Task: estimate the DFT-r2SCAN result for 2H-AlN.
Answer: v<sub>L</sub> (polycrystal) 10.92 km s⁻¹, polycrystalline transverse sound velocity 6.391 km s⁻¹ and elastic Debye temperature θ<sub>D</sub> 967.0 K
Measurements on it find a longitudinal speed of sound of 11350 m/s, a transverse speed of sound of 6.27 km/s (ceramic, density 3.23 g/cm3) and a Debye temperature of 1150 K (wurtzite).

Q: What does PBE+D3(BJ) give for W<sub>2</sub>Mo<sub>2</sub>Se<sub>3</sub>Te<sub>5</sub> in Pm (+1.12% shear strain between [100] and [010])?
A: The calculated E<sub>g</sub> is 0.00 eV.

Task: estimate the DFT-PBEsol result for ScInN<sub>2</sub> in P-3m1.
Answer: volume 11.9 Å^3/atom

Q: What does PBEsol+D3(BJ) give for montroydite (HgO) (+0.75% shear strain between [001] and [100]) (remark: doubtful)?
A: The effective mass of electrons is 1.31 m0.

Q: What does DFT-PBEsol give for Ta<sub>3</sub>WC<sub>4</sub> in R-3m?
A: The volume is 10.8 Å^3/atom.

Q: What does GFN1-xTB (tight binding) give for Ga<sub>4</sub>NP<sub>3</sub> in P-4m2 (+6.75% shear strain between [100] and [001])?
A: The lowest zone-center optical phonon frequency (negative if imaginary) is 76.43 cm^-1.

Task: estimate the DFT-PBE result for a 2D form of BiSbS<sub>3</sub>.
Answer: electron affinity χ 5.28 eV

Task: estimate the DFT (LDA) result for NbMn2Al in Fm-3m (spins ferromagnetic).
Answer: calculated E<sub>g</sub> 0.00 eV

Q: What does GFN1-xTB (tight binding) give for Ti<sub>8</sub>C<sub>5</sub> in R-3m (-3.6% biaxial strain in the (0001) plane, other dimensions held)?
A: The strain-induced change in total energy is 50.49 meV/atom and the average in-plane stress (tensile positive) is -21.44 GPa.

Task: estimate the MACE-MPA-0 (machine-learned potential) result for FeB in Pnma (-2.4% uniaxial strain along [010]).
Answer: strain-induced change in total energy 3.865 meV/atom and longitudinal stress in uniaxial tension (+) or compression (−) -6.559 GPa

Task: estimate the DFT-PBE result for Pt<sub>2</sub>Ni<sub>2</sub>GeSi<sub>3</sub> in Pm (+1% biaxial strain in the (010) plane).
Answer: density of states N(E) averaged over approximately E<sub>F</sub> ± 0.2 eV 0.356 states/eV per atom, strain-induced change in total energy 1.506 meV/atom and average in-plane stress (tensile positive) 1.794 GPa

Q: What does WC give for rhombohedral BaTiO<sub>3</sub> (-1.5% biaxial strain in the (0001) plane) (remark: doubtful: the result may have an error that comes from the set-up or the analysis)?
A: The m<sub>h</sub>* (harmonic average over directions) is 1.122 m0.

Q: What does DFT-PBE give for B2 NiAl (-1.5% biaxial strain in the (001) plane)?
A: The density of states N(E) averaged over approximately E<sub>F</sub> ± 0.2 eV is 0.415 states/eV per atom and the avg. Fermi velocity v<sub>F</sub> is 7.260 10⁵ m/s.

Task: estimate the DFT-PBE result for rock-salt InN in Fm-3m.
Answer: v<sub>L</sub> (polycrystal) 5.910 km s⁻¹, polycrystalline transverse sound velocity 3.408 km s⁻¹ and elastic Debye temperature θ<sub>D</sub> 478.6 K
In the lab, InN (P63mc) shows a Debye temperature of 660 K (298 K).

Q: What does PET-OMat-S+D3(BJ) (machine-learned potential) give for CdMg<sub>3</sub>S<sub>4</sub> in P3m1?
A: The formation enthalpy is -1.30 eV atom⁻¹.

Q: What does SevenNet-0 (machine-learned potential) give for GaAl<sub>2</sub>P<sub>2</sub>As in Cm (+2% biaxial strain in the (001) plane)?
A: The volume is 22.2 Å^3/atom.

Q: What does DFT-PBE give for WMoGe<sub>2</sub>Si<sub>2</sub> in Cmmm (+2.25% shear strain between [100] and [010])?
A: The average nearest-neighbor distance is 2.635 angstrom, the shortest bond length from Mo to its first coordination sphere is 2.641 angstrom and the longest Mo–X distance (X = first-shell neighbor) is 2.740 angstrom.

Task: estimate the SevenNet-l3i5 (machine-learned potential) result for Ti3C2Si in P63/mmc.
Answer: volume 12.1 Å^3/atom
Experiment gives it a volume of 12.06 Å³/atom (diffraction).

Q: What does DFT-PBEsol give for Tl3AsSe2S in Cm (+2.25% biaxial strain in the (001) plane, other dimensions held)?
A: The effective mass of electrons is 0.30 m0.

Task: estimate the DFT-r2SCAN result for TiMoAl<sub>4</sub> in Amm2.
Answer: volume 15.3 Å^3/atom

Q: What does DFT-PBEsol give for ZrAgTeSe in R3m (at 6 GPa)?
A: The unit-cell edge length a is 3.660 angstrom, the c-axis length is 21.96 angstrom, the crystal density is 7.933 g/cm^3, the average nearest-neighbor distance is 2.745 angstrom, the shortest bond length from Te to its first coordination sphere is 2.863 angstrom and the longest Te–X distance (X = first-shell neighbor) is 2.892 angstrom.

Q: What does DFT-r2SCAN give for NaCl-type MgTe?
A: The volume is 26.3 Å^3/atom.
Experimentally, MgTe (P63mc) has a volume of 33.00 Å³/atom (diffraction).

Task: estimate the DFT-PBE result for Sc<sub>3</sub>CoC<sub>4</sub> in Immm (+2% biaxial strain in the (001) plane).
Answer: calculated E<sub>g</sub> 0.00 eV
In experiments on unstrained Sc3CoC4 (Immm), the band gap is 0 eV (a metal, no gap).

Task: estimate the DFT-PBE result for Ir<sub>3</sub>Pt in Pm-3m.
Answer: ν (Hill average) 0.285, v<sub>L</sub> (polycrystal) 4.910 km s⁻¹, polycrystalline transverse sound velocity 2.691 km s⁻¹ and elastic Debye temperature θ<sub>D</sub> 364.1 K

Task: estimate the SevenNet-l3i5 (machine-learned potential) result for TaW<sub>2</sub>N<sub>3</sub> in P-3m1.
Answer: volume 10.2 Å^3/atom

Task: estimate the DFT (LDA) result for rutile NbO<sub>2</sub> in P4<sub>2</sub>/mnm.
Answer: volume 11.4 Å^3/atom
In the lab, NbO2 (I41/a) shows a volume of 11.72 Å³/atom (diffraction).

Task: estimate the GW (G0W0@PBE) result for InGaSSe in P-6m2 (-3% uniaxial strain along [0001], other dimensions held).
Answer: calculated direct gap E<sub>g</sub>,dir 1.169 eV

Q: What does AM05 give for B2 CuPd (-1% biaxial strain in the (001) plane) (remark: doubtful)?
A: The density of states N(E) averaged over approximately E<sub>F</sub> ± 0.2 eV is 0.658 states/eV per atom.

Q: What does DFT-HSE06 give for a 2D form of GeScSbTe<sub>4</sub> (remark: doubtful: the step to a band edge, which was taken from another method's bands, may not hold here)?
A: The ionization energy is 3.39 eV.

Q: What does DFT-PBE give for Al<sub>3</sub>Ta<sub>3</sub>N<sub>8</sub> in Pm (remark: doubtful: it includes the strain energy of another functional's geometry)?
A: The formation enthalpy is -1.00 eV atom⁻¹.

Q: What does DFT-PBEsol give for scheelite-type CaSeO<sub>4</sub> (on the lattice of CaMoO4)?
A: The lowest zone-center optical phonon frequency (negative if imaginary) is 144.0 cm^-1.

Q: What does DFT-PBEsol give for GeSSe in P3m1?
A: The density of states N(E) averaged over approximately E<sub>F</sub> ± 0.2 eV is 0.196 states/eV per atom.